Formula, Symmetry, Case, expt., Method, Remark, Result
Pt2Sn3, P63/mmc, -, volume 21.08 Å³/atom (diffraction), r2SCAN, -, volume 21.6 Å^3/atom
Y7In3N2, Cmmm, (010) surface, -, r2SCAN+rVV10, -, electron work function 3.27 eV
ThCu2Ge2, I4/mmm, -, -, PBEsol, -, density ρ 9.78 g/cm^3; formation energy ΔEcp relative to the most competing phases 11 meV atom⁻¹; density of states at the Fermi level 0.36 per eV per atom
ScPd4Au4(301) surface, I4/mmm, -, -, r2SCAN, -, surface formation energy 1.27 J/m2
Ca3Ta2O8, I41/a, Ga interstitial (Ga_i), -, "r2SCAN, against HSE06's band edges", -, depth of the defect's deepest level from the nearer band edge 2.41 eV
Mg2RhSi2, C2/m, -, -, r2SCAN, -, net spin moment 0.00 μB per atom
Ni2NbSb, Fm-3m, -, -, r2SCAN, -, volume 14.6 Å^3/atom
In2SnSe(001) surface, I-42d, -, -, r2SCAN+rVV10, -, surface formation energy 0.59 J/m2
La8GaAl7O24, Pm-3m, (110) surface, -, "HSE06, as a correction to r2SCAN", -, electron affinity (EA) from the HSE06 hybrid functional 2.13 eV; ionisation energy calculated with HSE06 6.99 eV
CoNi3Si4, P21/m, "(10-2) surface, no spin", -, RPBE, -, surface formation energy 1.78 J/m2
Y4Bi8Ta3WO28, P2/m, -, -, r2SCAN, -, net spin moment 0.00 μB per atom
CaPtIn, Pnma, -, -, r2SCAN+rVV10, -, formation energy from the elements -0.92 eV/atom
TiW, Fd-3m, -, -, r2SCAN, -, net spin moment 0.42 μB per atom
ScNi(111) surface, Pm-3m, no spin, -, PBEsol, -, surface formation energy 1.71 J/m2
YMoC2(100) surface, Pnma, -, -, PBEsol, -, electron work function 4.09 eV
Ti5Al2C3, R-3m, S at infinite dilution, -, r2SCAN, -, enthalpy of solution of S substituting for C -2.02 eV; C-site substitutional solution enthalpy of S at solute saturation 1.31 eV; misfit volume of substitutional sulfur on the carbon sublattice 7.5 Å3
Nb6Pd7Al16(331) surface, Fm-3m, -, -, r2SCAN+rVV10, -, surface formation energy 1.85 J/m2
CsK(ClO4)2, R-3m, -, -, r2SCAN, -, formation energy from the elements -0.72 eV/atom
calcite-type indium orthoborate, -, -, "band gap 5.3 eV (calcite type, powder)", HSE06, -, calculated bandgap 4.79 eV
Pd8InSb2(100) surface, C2/m, -, -, r2SCAN, -, electron work function 4.68 eV
Dy5Tl3, I4/mcm, -, -, r2SCAN, -, shear modulus G 35 GPa; Young's modulus 87 GPa
V4SiC3, P63/mmc, -, -, r2SCAN, -, shear modulus G 154 GPa; Young's modulus 384 GPa
DyBiBr6, R3, -, -, r2SCAN+rVV10, 4f levels left out, calculated bandgap 4.00 eV
Cu2CdSiSe3S, Cm, -, -, r2SCAN+rVV10, -, net spin moment 0.00 μB per atom